First-principles data

crystal, space group, case, method, remark, result, observed
Ti₃SnO₈, P3m1, -, DFT-LDA, -, CBM effective mass 1.29 m₀, -
PdCs₂I₂F₄, C2/m, -, DFT (PBE), -, unit-cell parameter b 7.377 Å; β (conventional cell) 125.7 °, -
SnO, -, "sheet, +4% uniaxial strain in its plane, at right angles to a shortest lattice vector, other dimensions held", HSE06@PBE, -, E_vac − E_VBM 6.02 eV, -
zinc blende ZnSe, -, "+3.6% equibiaxial strain in (001), other strain components zero", LDA (VWN), -, CBM effective mass 0.07 m₀, "unstrained ZnSe (cubic, F-43m): electron mass = 0.16 m_e"
PtSSe, P6̄m2, -, LDA (VWN), -, "near-Fermi-level density of states (DOS, window half-width ≈ 0.2 eV) 0.574 states/eV per atom", -
CuCoAl₂, P4/mmm, in the Ti₂CoCu lattice, DFT (PBEsol), -, "near-Fermi-level density of states (DOS, window half-width ≈ 0.2 eV) 0.382 states/eV per atom; mean carrier speed at the Fermi energy 5.600 10⁵ m/s; spin polarization ratio near the Fermi energy 0.16 %; largest on-site spin moment 0.534 μ_B", -
SiSn, F-43m, -, r2SCAN meta-GGA, -, energy relative to the Cm phase 19.60 meV per atom, -
MoLa₂N₂O₂, P6̄m2, P = 1.5 GPa, WC, -, "near-Fermi-level density of states (DOS, window half-width ≈ 0.2 eV) 0.281 states/eV per atom; largest on-site spin moment 0.776 μ_B", -
GaSb, I-4m2, at 1 GPa, r2SCAN meta-GGA, -, unit cell dimension a 5.440 Å; c-axis length 3.115 Å; D_calc 6.899 g/cm³; mean NN distance 2.829 Å; shortest Ga–X distance (X in the first shell) 2.829 Å; longest Ga–neighbour distance in the first coordination sphere 3.115 Å, "GaSb (zinc blende, F-43m) at ambient pressure: density = 5.65 g/cm³"
ordered CoGe₀.₂₅Si₀.₇₅, R3, P = 7.5 GPa, r2SCAN meta-GGA, -, volume per atom 10.6 A^3/atom, -
AlB₂N₂P, P3m1, -, GW (G0W0 from PBE), -, calculated bandgap 1.64 eV, -
Au, Im3̄m, -, EAM (force field), -, volume per atom 17.3 A^3/atom, Au (Fm-3m): volume = 16.96 Å³/atom (diffraction)
Bi4SbO4I, C2/m, -, DFT-LDA, -, "near-Fermi-level density of states (DOS, window half-width ≈ 0.2 eV) 0.086 states/eV per atom", -
SnSi₅Ge₆, C2, "ε_[010] = +3%, uniaxial", GFN1-xTB (tight binding), -, "directional harmonic mean hole mass ⟨1/m_h*⟩⁻¹ 0.164 m₀; strain-induced change in total energy 4.884 meV per atom; uniaxial stress (+ tensile, − compressive) 2.264 GPa", -
MgO, Fm3̄m, "uniaxial [111] strain of -2.4%, laterally clamped", r2SCAN meta-GGA, -, calculated bandgap 5.86 eV, unstrained MgO (Fm-3m): band gap = 7.8 eV (direct)
Pb₄HgPd, I422, "uniaxial [001] strain of +2%, laterally clamped", optB88-vdW, -, calculated bandgap 0.00 eV, -
ZnSiN₂, P3m1, "ε_[0001] = +2%, uniaxial", DFT (PBEsol), -, volume per atom 10.6 A^3/atom, -
Mg3Cd2O5, Immm, -, DFT (PBE), -, D_calc 5.565 g/cm³; mean NN distance 2.162 Å; unit cell dimension a 3.123 Å; unit-cell parameter b 4.492 Å; c-axis length 16.07 Å; Cd-site bond length averaged over the 6 nearest neighbours 2.350 Å, -
CoIr₂PtSi₄, Pm, -, DFT (PBEsol), -, Ir-site bond length averaged over the 10 nearest neighbours 2.612 Å, -
AlInGa2O6, P-3m1, -1% biaxial strain in the (0001) plane, PET-MAD-S 1.6 (machine-learned potential), -, strain-induced change in total energy 3.049 meV per atom; mean in-plane stress σ_∥ (positive = tensile) -4.690 GPa, -
GaInAsSb, Pmm2, +1.2% (001) biaxial strain, DFT (PBE), -, strain-induced change in total energy 1.801 meV per atom; mean in-plane stress σ_∥ (positive = tensile) 0.823 GPa, -
TlCsFBr, P4mm, -, DFT (PBE), without LO-TO splitting, highest-frequency Γ mode without LO–TO splitting 206 cm-1, -
LiCr3O6, P2, -, r2SCAN meta-GGA, -, largest on-site spin moment 2.690 μ_B, -
Mg₂CaSb₂, P3̄m1, -, DFT (PBE), doubtful: it includes the strain energy of another functional's geometry, ΔE_f -0.72 eV atom⁻¹, -
MnBaSb₂, I4/mmm, P = 4 GPa, WC, -, volume per atom 26.9 A^3/atom, MnBaSb2 (I4/mmm) at ambient pressure: volume = 31.22 Å³/atom (diffraction)
ordered GaAs₀.₅Sb₀.₅, P3m1, -, PET-MAD-S 1.6 (machine-learned potential), -, volume per atom 25.9 A^3/atom, -
gamma-MoC, P6̄m2, P = 3 GPa, DFT (PBE), -, volume per atom 10.3 A^3/atom, -
KBiO2, R-3m, -, r2SCAN meta-GGA, -, ΔE_f -1.37 eV atom⁻¹, -
Pt₂PdTe₃, Cmc2₁, -, r2SCAN+rVV10, doubtful: it includes the strain energy of another functional's geometry, ΔE_f -0.26 eV atom⁻¹, -
CuRbO, I4/mmm, -, DFT (PBEsol), -, calculated E_g (direct) 1.176 eV, -
HfZrO4, P-421m, -, r2SCAN meta-GGA, doubtful, CBM effective mass 0.87 m₀, -
rorisite (CaFCl), -, P = 2.5 GPa, GW (G0W0 from PBE), -, calculated bandgap 8.91 eV, -